Computed values

Ni2In-type Rb2S; r²SCAN+rVV10; shear modulus G 10 GPa; Young's modulus 26 GPa
tantalum tungsten boride (Ta3W5B7) in Amm2; r²SCAN; shear modulus G 221 GPa; Young's modulus 541 GPa
chromium manganese nitride (Cr2MnN) in C2221, no spin; r²SCAN; shear modulus G 142 GPa; Young's modulus 368 GPa
hexagonal InGaO3 in P63/mmc; r²SCAN; shear modulus G 83 GPa; Young's modulus 218 GPa
hexagonal ZnTe in P63mc; r²SCAN+rVV10; shear modulus G 25 GPa; Young's modulus 64 GPa; vs expt.: ZnTe (F-43m): shear modulus 23.4 GPa, Young's modulus 61.1 GPa
Na2AgSb in Cmcm; r²SCAN+rVV10; shear modulus G 17 GPa; Young's modulus 43 GPa
Tm2WOs3 intermetallic in P63/mmc, no spin; GGA-PBE; shear modulus G 47 GPa; Young's modulus 130 GPa
CrTaSiO6 in P42nm; r²SCAN+U; shear modulus G 141 GPa; Young's modulus 358 GPa